{"compound": "Sn3ReS8", "space_group": "P-6m2", "system": "on the lattice of Mo3ReS8", "method": "LDA", "remark": "doubtful", "maximum local spin moment [Bohr magnetons]": 0.000}
{"compound": "MoWVSi₆", "space_group": "Fmm2", "method": "PET-MAD-S 1.6 (machine-learned potential)", "K_0 [GPa]": 191}
{"compound": "Ga₂S₂Te", "space_group": "I4₁md", "system": "under 4 GPa pressure", "method": "PBEsol", "length of lattice vector a [Å]": 6.815, "lattice parameter c [Å]": 9.759, "density ρ [g/cm^3]": 4.853, "mean NN distance [Å]": 2.332, "minimum first-shell distance around S [Å]": 2.278, "distance from S to its farthest first-shell neighbor [Å]": 2.327}
{"compound": "ReMo₂TiS₈", "space_group": "Imm2", "system": "+1% axial strain in the [100] direction", "method": "vdW-DF-C09", "volume [Å3/atom]": 17.5}
{"compound": "Al₃GaIn₂As₆", "space_group": "Cm", "method": "PBE+D3", "electron effective mass [mₑ]": 0.04}
{"compound": "GaCu₂ScO₄", "space_group": "C2/m", "method": "SevenNet-0+D3(BJ) (machine-learned potential)", "ΔH_f [eV per atom]": -1.88}
{"compound": "Sn₅SbAs₆", "space_group": "Cm", "method": "PBE", "ΔH_f [eV per atom]": 0.01}
{"compound": "GeSiO₄", "space_group": "F4̄3m", "method": "PW91", "calculated band gap [eV]": 4.37}
{"compound": "AlGaS₃", "space_group": "Pmn2₁", "method": "PBEsol", "density ρ [g/cm^3]": 2.876, "mean NN distance [Å]": 2.228, "length of lattice vector a [Å]": 3.661, "lattice parameter b [Å]": 5.368, "lattice parameter c [Å]": 11.33, "mean distance between the S site and its first-shell neighbors [Å]": 2.276}
{"compound": "rock-salt PbTe", "space_group": "Fm-3m", "system": "at 1 GPa", "method": "GFN1-xTB (tight binding)", "volume [Å3/atom]": 29.9, "measured": "PbTe (Fm-3m) at ambient pressure: volume = 33.61 Å³/atom (298 K, diffraction)"}
{"compound": "TiZrO₄", "space_group": "Cmmm", "system": "(100)-plane biaxial strain: -0.8%", "method": "LDA", "energy difference ΔE with respect to the unstrained lattice [meV/atom]": 2.585, "direction-averaged in-plane stress σ_ip (positive for tension) [GPa]": -4.689}
{"compound": "cubic TiS₂", "method": "HSE06", "calculated band gap [eV]": 0.22, "measured": "TiS2 (P-3m1): band gap = 0.3 eV (give or take 0.1, an indirect gap, at an unstated temperature, by angle-resolved photoemission, on a nearly stoichiometric sample)"}
{"compound": "SbNi₂AlO₆", "space_group": "R3", "method": "PET-OMat-S (machine-learned potential)", "C44 [GPa]": 104.9, "Poisson's ratio (Hill)": 0.263, "polycrystalline P-wave velocity [km s⁻¹]": 7.466, "isotropic aggregate V_S [km s⁻¹]": 4.232, "Debye temperature from elastic constants [K]": 644.6}
{"compound": "Ga₃ScC₃", "space_group": "P6₃/mmc", "method": "PET-OMat-S (machine-learned potential)", "Hill-averaged shear modulus G_H [GPa]": 111.4, "Young's modulus (Voigt–Reuss–Hill average) [GPa]": 265.4, "C11 [GPa]": 347.8, "C12 [GPa]": 92.53, "C13 [GPa]": 55.13, "C33 [GPa]": 227.0}
{"compound": "Zn₄S₃Se", "space_group": "Pm", "system": "-0.75% axial strain in the [001] direction", "method": "mBJ", "directionally averaged hole effective mass (harmonic mean) [mₑ]": 0.608}
{"compound": "PdMnF₄", "space_group": "Cmmm", "method": "MACE-MPA-0 (machine-learned potential)", "Hill-averaged shear modulus G_H [GPa]": 28.81, "Young's modulus (Voigt–Reuss–Hill average) [GPa]": 77.86}
{"compound": "Ag", "space_group": "Fm-3m", "method": "PET-OMAD-S (machine-learned potential)", "polycrystalline P-wave velocity [km s⁻¹]": 3.930, "isotropic aggregate V_S [km s⁻¹]": 1.940, "Debye temperature from elastic constants [K]": 254.2, "measured": "longitudinal speed of sound = 3640 m/s (fcc, 293 K), transverse speed of sound = 1.61 km/s (isotropic), Debye temperature = 215 K (fcc)"}
{"compound": "SrCaTi2O6", "space_group": "P4/mmm", "method": "SevenNet-0 (machine-learned potential)", "K_0 [GPa]": 172}
{"compound": "AuYK₂Cl₆", "space_group": "Fm3̄m", "method": "MS2", "remark": "doubtful: it includes the strain energy of another functional's geometry", "ΔH_f [eV per atom]": -1.70}
{"compound": "Hg2SeTe", "space_group": "R3m", "method": "PBE", "lowest optical phonon frequency at Γ (imaginary shown as negative) [1/cm]": 20.10}
{"compound": "YCI", "system": "sheet, +1% uniaxial strain along a shortest lattice vector", "method": "PBE", "work function Φ [eV]": 4.40}
{"compound": "Sn₃Si₇", "space_group": "R3m", "method": "LDA", "remark": "doubtful: it includes the strain energy of another functional's geometry", "ΔH_f [eV per atom]": 0.15}
{"compound": "NiPt₂Co", "space_group": "R3m", "method": "PBEsol", "length of lattice vector a [Å]": 2.662, "lattice parameter c [Å]": 25.54, "density ρ [g/cm^3]": 16.14, "mean NN distance [Å]": 2.515}
{"compound": "AlIn₂P₂Sb", "space_group": "Imm2", "system": "(100)-plane biaxial strain: +1.5%", "method": "PET-OMAD-S (machine-learned potential)", "remark": "without LO-TO splitting", "ω_max(Γ) [1/cm]": 371}